{"formula": "rock-salt HfN", "sg": "Fm-3m", "case": "at 1.5 GPa", "xc": "DFT (PBE)", "calculated band gap Eg [eV]": 0.00, "measured": "HfN (Fm-3m) at ambient pressure: band gap = 0 eV (a metal, no gap)"}
{"formula": "MoTiS4", "sg": "P-3m1, trigonal", "case": "+3% biaxial strain in the (0001) plane", "xc": "GFN1-xTB (tight binding)", "remark": "doubtful: it relaxed to a cell whose proportions differ from the given one's by over 8%", "calculated band gap Eg [eV]": 0.00}
{"formula": "CaHfO2S", "sg": "P4/mmm, tetragonal", "case": "at 3 GPa", "xc": "PBE0@PBE", "calculated band gap Eg [eV]": 4.65}
{"formula": "Ge2SbGaS5", "sg": "P3m1, trigonal", "xc": "hybrid DFT (HSE06)", "calculated band gap Eg [eV]": 0.59}
{"formula": "H2HfTeO6", "sg": "R-3, rhombohedral", "xc": "revPBE", "calculated band gap Eg [eV]": 2.63}
{"formula": "MoSSe", "sg": "P-6m2, hexagonal", "case": "at 1 GPa", "xc": "HSE06@PBE", "calculated band gap Eg [eV]": 1.14, "measured": "MoSSe (P3m1): optical gap = 1.78 eV (film, 1 layer, 0 K, photoluminescence of the neutral exciton)"}
{"formula": "MgZn3S4", "sg": "P3m1, trigonal", "case": "-3.6% uniaxial strain along [0001], other dimensions held", "xc": "HSE06@PBE", "calculated band gap Eg [eV]": 3.69, "measured": "Zn0.75Mg0.25S (alloy, P63mc): band gap = 3.95 eV (film, 300 K, optical transmission)"}
{"formula": "SnGe2SiO8", "sg": "P2/m, monoclinic", "case": "+1% biaxial strain in the (001) plane", "xc": "HSE06@PBE", "calculated band gap Eg [eV]": 3.45}
{"formula": "HfNb2TiC4", "sg": "C2/m, monoclinic", "case": "-1.5% biaxial strain in the (100) plane", "xc": "DFT (r2SCAN)", "calculated band gap Eg [eV]": 0.00}
{"formula": "SnPtS4", "sg": "P2/m, monoclinic", "case": "+0.5% biaxial strain in the (100) plane", "xc": "DFT (PBEsol)", "calculated band gap Eg [eV]": 0.57}
{"formula": "Co2NiCu", "sg": "R3m, rhombohedral", "case": "+2.4% biaxial strain in the (10-10) plane, other dimensions held", "xc": "DFT (PBEsol)", "calculated band gap Eg [eV]": 0.00}
{"formula": "Hg2ZnTe3", "sg": "I-4m2, tetragonal", "xc": "PBE0", "calculated band gap Eg [eV]": 0.94}
{"formula": "MnCoPd2", "sg": "Pmmm, orthorhombic", "case": "-0.5% uniaxial strain along [001]", "xc": "DFT (PBE)", "calculated band gap Eg [eV]": 0.00}
{"formula": "Cs2SnBr2I4", "sg": "Imm2, orthorhombic", "case": "+1.6% uniaxial strain along [001]", "xc": "DFT (LDA)", "calculated band gap Eg [eV]": 0.34, "measured": "Cs2SnBr2I4 (alloy, Fm-3m): band gap = 1.4 eV (film, from diffuse reflectance spectra)"}
{"formula": "NaTaO3", "sg": "R3c, rhombohedral", "xc": "HSE06@PBE", "calculated band gap Eg [eV]": 4.57, "measured": "NaTaO3 (orthorhombic perovskite, Pnma): band gap = 4.0 eV"}
{"formula": "KCuCl2", "sg": "P4/mmm, tetragonal", "xc": "r2SCAN+D3(BJ)", "calculated band gap Eg [eV]": 0.60}
{"formula": "InGaSb2", "sg": "P4/mmm, tetragonal", "xc": "LAK", "calculated band gap Eg [eV]": 0.00, "measured": "Ga0.5In0.5Sb (alloy, F-43m): band gap = 0.34 eV"}
{"formula": "HfZrBi2Br2", "case": "2D form", "xc": "MS2", "calculated band gap Eg [eV]": 0.00}
{"formula": "CaMgTe2", "sg": "P3m1", "case": "+1.2% biaxial strain in the (0001) plane", "xc": "PBE0@PBE", "calculated band gap Eg [eV]": 3.67}
{"formula": "CsPbBr2I", "sg": "P4/mmm, tetragonal", "case": "+1.6% uniaxial strain along [110], other dimensions held", "xc": "DFT (LDA)", "calculated band gap Eg [eV]": 1.26}
{"formula": "TiWO5", "sg": "I4mm, tetragonal", "case": "at 5 GPa", "xc": "hybrid DFT (HSE06)", "calculated band gap Eg [eV]": 1.99}
{"formula": "LiVOS", "sg": "P3m1", "xc": "DFT (PBEsol)", "calculated band gap Eg [eV]": 0.00}
{"formula": "Mg3GeO4", "sg": "Cm, monoclinic", "xc": "rev-vdW-DF2", "calculated band gap Eg [eV]": 2.09}
{"formula": "CdMgZn2Te4", "sg": "Pmm2", "xc": "DFT (PBE)", "calculated band gap Eg [eV]": 1.09}